Simulation summary

Crystal & Symmetry & lab value & Functional & Volume [Å³/atom] \\
\hline
SrCa$_3$Ti$_4$O$_{12}$ & No. 6 & - & r²SCAN & 11 \\
SrTeO4 & C2/c & SrTeO4 (Pbcn): volume = 15.40 Å³/atom (295 K, diffraction) & r²SCAN & 14 \\
Mo$_2$Ni$_6$Rh & No. 12 & - & r²SCAN & 12 \\
Eu$_3$B$_8$O$_{16}$ & No. 2 & - & r²SCAN & 9 \\
Cu$_7$Mn$_{11}$O$_{24}$ & No. 1 & - & r²SCAN+U & 10 \\
ordered Ag$_2$In$_{0.5}$Ga$_{0.5}$ & No. 63 & - & r²SCAN & 18 \\
Mg17RhAl11 & Cm & - & r²SCAN & 19 \\
Ni7Ga2Ge2 & P-6m2 & - & r²SCAN & 12 \\
FeRu$_2$(CO)$_6$Cl$_6$·2H$_2$O & No. 14 & volume = 16.59 Å³/atom (140 K, diffraction) & r²SCAN+U+rVV10 & 17 \\
ScMg$_2$In & No. 38 & - & r²SCAN & 22 \\
Na$_3$LiPb$_2$O$_6$ & No. 12 & - & r²SCAN & 12 \\
CrCo$_3$Ni$_{12}$ & No. 123 & - & r²SCAN & 11 \\
Mg$_3$PtAl$_3$Ge$_2$ & No. 189 & - & r²SCAN & 17 \\
LaFe$_2$Al$_3$ & No. 191 & - & r²SCAN & 18 \\
Sr$_2$IrIn$_6$ & No. 164 & - & r²SCAN & 26 \\
MgNi$_{10}$P$_3$ & No. 225 & - & r²SCAN & 12 \\
La6Ge2Bi & Immm & - & r²SCAN & 32 \\
Y2In3Ge & Pmm2 & - & r²SCAN & 25 \\
La$_5$Ag$_4$Au & No. 123 & - & r²SCAN & 28 \\
Cs2SnICl3 & I4mm & - & r²SCAN+rVV10 & 40 \\
SiAt4O12 & P-1 & - & r²SCAN & 14 \\
LiMgTl & No. 194 & - & r²SCAN & 21 \\
Sr$_2$MnNbO$_6$ & No. 62 & - & r²SCAN+U & 13 \\
IrGa$_2$Ge & No. 63 & - & r²SCAN & 16 \\
LaEuCuS$_3$ & No. 62 & - & r²SCAN & 22 \\
ScMg & No. 59 & - & r²SCAN & 24 \\
La$_6$GeAs$_3$S$_2$ & No. 12 & - & r²SCAN+rVV10 & 28 \\
Ca2SnSe4 & Cmmm & - & r²SCAN+rVV10 & 28 \\
LaIrPdGe$_2$ & No. 119 & - & r²SCAN & 19 \\
HoAcO$_3$ & No. 62 & - & r²SCAN & 16 \\
Ba$_2$PtGe & No. 11 & - & r²SCAN & 32 \\
Zr$_2$Co$_3$Ge$_2$ & No. 160 & - & r²SCAN & 15 \\